{"compound": "LaCa", "space_group": "P-3m1", "method": "DFT-r2SCAN", "computed band gap [eV]": 0.00}
{"compound": "Ti5P2", "space_group": "C2/c", "method": "DFT-r2SCAN", "computed band gap [eV]": 0.00}
{"compound": "AlInAs2", "space_group": "R3m", "method": "GW (G0W0@r2SCAN)", "computed band gap [eV]": 1.56}
{"compound": "Ca2BiHfO6", "space_group": "R3", "method": "DFT-HSE06", "computed band gap [eV]": 1.11}
{"compound": "LuPrSe3", "space_group": "Cmcm", "method": "DFT-HSE06", "remark": "4f levels left out", "computed band gap [eV]": 1.08, "experimental value": "band gap 1.56 eV (powder, diffuse reflectance)"}
{"compound": "Ce2CdN2Te2", "space_group": "P42/nmc", "method": "DFT-HSE06", "computed band gap [eV]": 1.31}
{"compound": "PdKPS4", "space_group": "I4/mcm", "method": "DFT-HSE06", "computed band gap [eV]": 2.48}
{"compound": "Cd2LiNaCl6", "space_group": "R3", "method": "DFT-HSE06", "computed band gap [eV]": 4.48}
{"compound": "Hg2Ag2Te3O12", "space_group": "P2_1/c", "method": "DFT-HSE06", "computed band gap [eV]": 1.60}
{"compound": "K2NiSnO4", "space_group": "C2", "method": "DFT-HSE06", "computed band gap [eV]": 2.97}
{"compound": "TaEu3As3O", "space_group": "Pnma", "method": "DFT-HSE06", "computed band gap [eV]": 0.55}
{"compound": "La6MgCu", "space_group": "I4/mmm", "method": "DFT-r2SCAN", "computed band gap [eV]": 0.00}
{"compound": "InNa2RbF6", "space_group": "R3", "method": "DFT-HSE06", "computed band gap [eV]": 7.30}
{"compound": "ScCuEuSe2S", "space_group": "Cmcm", "method": "DFT-HSE06", "computed band gap [eV]": 1.17}
{"compound": "VCoSe4", "space_group": "Pmn2_1", "method": "DFT-HSE06", "computed band gap [eV]": 0.00}
{"compound": "FeMn3", "space_group": "Cmcm", "method": "DFT-r2SCAN", "computed band gap [eV]": 0.00}
{"compound": "Ni6PdPt5", "space_group": "Immm", "method": "DFT-HSE06", "computed band gap [eV]": 0.00}
{"compound": "Ni5SiTe2", "space_group": "I4/mmm", "method": "DFT-HSE06", "computed band gap [eV]": 0.00}
{"compound": "C16H38N4O4", "space_group": "P-1", "method": "DFT-HSE06", "computed band gap [eV]": 7.14}
{"compound": "AuCuCl4", "space_group": "C2/c", "method": "DFT-HSE06", "computed band gap [eV]": 1.48}
{"compound": "CdAg2Na2Br6", "space_group": "C2/m", "method": "DFT-HSE06", "computed band gap [eV]": 3.20}
{"compound": "GaNaFr2F6", "space_group": "R-3m", "method": "DFT-HSE06", "computed band gap [eV]": 7.97}
{"compound": "C7H10NO6P", "space_group": "P-1", "method": "r2SCAN+rVV10", "computed band gap [eV]": 3.91}
{"compound": "BaSbF7", "space_group": "P-1", "method": "GW (G0W0@r2SCAN)", "computed band gap [eV]": 8.02}